## delafossite CuGaO2 in R-3m
PBEsol results
remark: doubtful
lattice thermal conductivity along the c axis at 300 K: 41.29 W/(m K)

## O3-type sodium cobalt oxide, external pressure of 10 GPa
PBEsol results
remark: doubtful
lattice thermal conductivity along the c axis at 300 K: 21.12 W/(m K)
experiment: NaCoO2 (R-3m) at ambient pressure: thermal conductivity 37 W/(m K) (in the basal plane, 300 K)

## rhombohedral ordered Ge0.5Si0.5C in R3m, (0001) biaxial strain, ε = +3%
PBEsol results
remark: doubtful
lattice thermal conductivity along the c axis at 300 K: 90.19 W/(m K)

## rutile tin dioxide in P4_2/mnm, (001) biaxial strain, ε = -4.5%
PBEsol results
remark: doubtful
lattice thermal conductivity along the c axis at 300 K: 27.40 W/(m K)
experiment: unstrained SnO2 (P42/mnm): thermal conductivity 98 W/(m K) (along c, 300 K)

## O3-NaRhO2
PBEsol results
remark: doubtful
lattice thermal conductivity along the c axis at 300 K: 8.052 W/(m K)

## trigonal ordered ZnS0.5Te0.5 in P3m1
PBEsol results
remark: doubtful
lattice thermal conductivity along the c axis at 300 K: 7.493 W/(m K)

## trigonal HfSiC2 in P3m1, uniaxial strain ∥ [1-100]: +3%
PBEsol results
remark: doubtful
lattice thermal conductivity along the c axis at 300 K: 25.93 W/(m K)

## beta-potassium bismuth sulfide
PBEsol results
remark: doubtful
lattice thermal conductivity along the c axis at 300 K: 1.430 W/(m K)

## CdCl2-type cadmium bromide in R-3m, external pressure of 2 GPa
PBE+D3(BJ) results
remark: doubtful
lattice thermal conductivity along the c axis at 300 K: 1.503 W/(m K)

## trigonal AlBP2 in P3m1
PBEsol results
remark: doubtful
lattice thermal conductivity along the c axis at 300 K: 47.71 W/(m K)

## GaAlAs2 in P3m1
PBEsol results
remark: doubtful
lattice thermal conductivity along the c axis at 300 K: 26.34 W/(m K)
experiment: Al0.5Ga0.5As (alloy, F-43m): thermal conductivity 11 W/(m K) (alloy)

## rhombohedral BeZnSe2 in R3m, (0001) biaxial strain, ε = +1.5%
PBEsol results
remark: doubtful
lattice thermal conductivity along the c axis at 300 K: 17.76 W/(m K)